With r2SCAN meta-GGA, we obtain for rutile MnF2 a theoretical least direct gap of 3.05 eV. Measurements on it find a band gap of 9.0 eV (rutile).

Calculations on monoclinic K3Cr2P3S12 [P2_1/c, no. 14] with DFT (PBE) (remark: it relaxed far from the starting structure) yield a lattice constant a of 10.048 Å, a lattice constant b of 12.858 Å, a lattice constant c of 19.585 Å and a cell angle β of 113.54 degrees.

With RPBE, we obtain for hexagonal Sc5Ga3 [P6_3/mcm, no. 193] a lattice constant a of 8.191 Å and a lattice constant c of 6.019 Å. Experimentally, it has a = 8.067, c = 6.036 Å (Si3Mn5 type).

Calculations on delafossite CoPdO2 [R-3m, no. 166] with r2SCANh yield a volume of 10 Å³ per atom.

Calculations on chalcopyrite AgGaSe2 with BLYP yield an energy of formation of -0.5 eV per atom. In experiments on it, the formation enthalpy is -239.4 kJ/mol, or -0.6203 eV/atom (298 K, EMF).

Calculations on kesterite Cu2ZnGeS4 with PBE+D3 yield an energy of formation of -0.5 eV per atom.

With vdW-DF3-opt2, we obtain for cubic CrSi [P2_13, no. 198] a volume of 12 Å³ per atom. Experiment gives it a volume of 12.33 Å³/atom (diffraction).

With r2SCAN meta-GGA, we obtain for tetragonal CaC2 [I4/mmm, no. 139] a lattice constant a of 3.866 Å and a lattice constant c of 6.393 Å. As measured, it has a = 3.878, c = 6.383 Å (tetragonal).

Calculations on monoclinic CsCdInTe3 [C2/c, no. 15] with r2SCAN0 yield a lattice constant a of 12.655 Å, a lattice constant b of 12.655 Å, a lattice constant c of 24.642 Å and a cell angle β of 97.38 degrees.

Calculations on cubic Fe2CoGa [F-43m, no. 216] with r2SCAN0 yield a volume of 13 Å³ per atom. Experiment gives Fe2CoGa (Fm-3m) a volume of 11.99 Å³/atom (diffraction).

With r2SCAN0, we obtain for alpha-Sm [R-3m] (remark: perhaps far from converged in the k-mesh) a Debye temperature of 192 K. As measured, it has a Debye temperature of 169 K (low-temperature limit).

With PBE+D3, we obtain for YGa2 [P6/mmm] a lattice constant a of 4.185 Å and a lattice constant c of 4.018 Å. Experiment gives it a = 4.197, c = 4.094 Å (polycrystal, powder X-ray diffraction).

With RPBE, we obtain for alpha-Cs3Sb2Cl9 [P321, no. 150] an energy of formation of -1.4 eV per atom.

Calculations on wakefieldite-(Nd) (NdVO4) with PBE0 (remark: 4f levels left out) yield a theoretical band gap of 5.4 eV. In the lab, it shows an optical gap of 3.72 eV (zircon, single crystal, 298 K, direct, optical absorption).

Calculations on cubic YbTe [Fm-3m, no. 225] with LAK (remark: the same as without the splitting, since it is a metal in LAK) yield a highest phonon at Γ with LO-TO splitting of 107 cm⁻¹. In experiments on it, the zone-centre LO phonon is 145 cm⁻¹ (IR).

Calculations on A15 Mo3Ga with MACE-MPA-0 (a learned potential that was trained on PBE), at its own relaxed structure and not DFT's yield a volume of 15 Å³ per atom. Experimentally, it has a volume of 15.06 Å³/atom (40 K, diffraction).

With r2SCAN+D3, we obtain for B2 TiCo a volume of 13 Å³ per atom.

Calculations on monoclinic RbAuCl4 [C2/c, no. 15] with BEEF-vdW yield an energy of formation of -1.1 eV per atom. In the lab, it shows a formation enthalpy of -614 kJ/mol (isoperibol solution calorimetry).

With evGW0, we obtain for triclinic KAg2SbS3 [P-1, no. 2] (geometry: r2SCAN) a theoretical band gap of 3.0 eV.

Calculations on Tl-2212 (Tl2Ba2CaCu2O8) with AM05 yield a net moment of 0.0 μB per atom.

Calculations on livingstonite HgSb4S8 (at the r2SCAN+rVV10 geometry) with mTASK yield a theoretical least direct gap of 2.13 eV.

Calculations on CsCl-type CsI [Pm-3m, no. 221] with DFT (PBEsol) yield a longitudinal speed of sound of 2.23 km/s, a transverse speed of sound of 1.30 km/s and a Debye temperature of 119 K. Experimentally, it has a longitudinal speed of sound of 2.212 km/s (CsCl structure, polycrystal, derived from elastic constants and density, VRH average), a transverse speed of sound of 1.267 km/s (CsCl structure, polycrystal, derived from elastic constants and density, VRH average) and a Debye temperature of 126 K (CsCl structure, 298 K, from elastic constants).

With revPBE, we obtain for α-Zn2SiO4 a volume of 13 Å³ per atom. In the lab, Zn2SiO4 (R-3) shows a volume of 12.46 Å³/atom (diffraction).

With PBE+D3, we obtain for CaTiSiO5 [C2/c] a volume of 12 Å³ per atom. In the lab, it shows a volume of 12.44 Å³/atom (diffraction).